First-principles data

| compound | space group | system | theory | remark | result | observed |
|---|---|---|---|---|---|---|
| Ta5Ti3C8 | C222 | Nb substituting for Ti (site 2 of 2), 1 in 6 | PBEsol | - | electronic density of states near the Fermi level (within about 0.4 eV) 0.305 states/eV per atom | - |
| Mg2Ga2S5 | P-3m1 | sheet, 2 layers | TASK | - | theoretical lowest direct band-gap energy E_dir 2.765 eV | - |
| CdZnSi2As4 | I-4, No. 82 | gold dopant on a zinc site (Au_Zn), 1 in 8 | r²SCAN0 | doubtful | cell spin magnetic moment 1 Bohr magnetons | - |
| Cd3SSeTe (100) | Imm2, No. 44 | 6.5 Å film | r2SCAN | - | mean nearest-neighbor separation 2.598 Å; extent of the slab's atomic coordinates along the surface normal 5.065 Å; shortest interatomic distance 2.508 Å | - |
| Rb2NaIrCl6 | P-3m1, No. 164 | - | BLYP | doubtful: it includes the strain energy of another functional's geometry | E_form -1.5 eV per atom | - |
| Ag2CuSnSe4 | I-4, No. 82 | cobalt dopant on a copper site (Co_Cu), 1 in 4 | r²SCAN+rVV10 | doubtful: it includes the strain energy of another functional's geometry | substitutional energy -0.3 eV | - |
| Sc2Ge (001) | P4/nmm, No. 129 | 14.8 Å film | HSE03 | - | work function 3.1 eV | - |
| Ti6Al2O | Fm-3m, No. 225 | lead dopant on a titanium site (Pb_Ti), 1 in 24 | r²SCAN+SOC | doubtful: it includes the strain energy of another functional's geometry | substitutional energy 2.8 eV | - |
| Pd2B | Pnnm, No. 58 | bismuth dopant on a palladium site (Bi_Pd), 1 in 16 | r2SCAN | - | cell parameter a 4.678 Å; length of lattice vector b 5.352 Å; length of lattice vector c 3.195 Å; mean distance between the dopant and its 3 nearest neighbours 2.593 Å; change in average atomic volume 4.950 % | - |
| Ag5Cu2 | C2/m | (100) surface, 14.2 Å film | PBEsol | - | work function 4.4 eV | - |
| ZrTi2In5 (100) | I4/mmm, No. 139 | 6.4 Å film | LDA | - | work function 4.4 eV | - |
| ScPd2Ga | P63/mmc, No. 194 | - | PET-OMat-S (machine-learned potential) | - | V/N 17 Å3/atom | ScPd2Ga (Fm-3m): volume = 15.97 Å³/atom (diffraction) |
| Zr3AlC2 MAX phase | - | titanium dopant on a zirconium site (Ti_Zr) (3-fold site), 1 in 24 | optB88-vdW | doubtful: it includes the strain energy of another functional's geometry | substitutional energy 0.2 eV | - |
| SrMgGe3 (001) | Cmcm, No. 63 | 4.0 Å film | HSE06 | doubtful: it includes the strain energy of another functional's geometry | γ_surf 0.7 J/m2 | - |
| Pt4AgZn5 | P4/mmm, No. 123 | - | PET-OMAD-S (machine-learned potential) | without LO-TO splitting | highest Γ-point phonon frequency 216 1/cm | - |
| ZnNi2Se4 | I41/amd, No. 141 | neutral zinc self-interstitial (Zn_i), 28-atom cell, from the pure elements | WC | doubtful: it includes the strain energy of another functional's geometry | formation energy 0.0 eV | - |
| CsCl-type PdIn | - | iron dopant on a palladium site (Fe_Pd), 1 in 16 | MS-B86bl | doubtful | cell spin magnetic moment 2.067 Bohr magnetons | - |
| Nb2CN | P-6m2 | neutral C-on-N antisite, 32-atom cell, from the pure elements | vdW-DF-C09 | doubtful: it includes the strain energy of another functional's geometry | formation energy 2.1 eV | - |
| Ru5Rh | P-6m2 | (11-20) surface, 4.0 Å film | SOGGA | - | work function 4.5 eV | - |
| Hf4AuSnN2 | P-6m2, No. 187 | - | r2SCAN | - | cell parameter a 3.258 Å; length of lattice vector c 14.12 Å; mass density 13.54 g/cm3; mean nearest-neighbor separation 2.427 Å; shortest interatomic distance 2.236 Å | - |
| La3Rh2PtSn3 | P-62m | (10-10) surface, 12.9 Å film | HSE06 | - | electronic density of states near the Fermi level (within about 0.2 eV) 0.401 states/eV per atom | - |
| InAl3As3Sb | Cm | (010) surface, 8.3 Å film | r²SCAN+D3(BJ) | - | ionization potential (IP) 5.4 eV | - |
| Pt3Ag | I4/mmm, No. 139 | zinc dopant on a silver site (Zn_Ag), 1 in 8 | BEEF-vdW | - | electronic density of states near the Fermi level (within about 0.4 eV) 1.109 states/eV per atom | - |
| pyrite-type GeN2 (001) | Pa-3, No. 205 | 4.7 Å film | r2SCAN | - | E_vac − E_CBM 3.8 eV | - |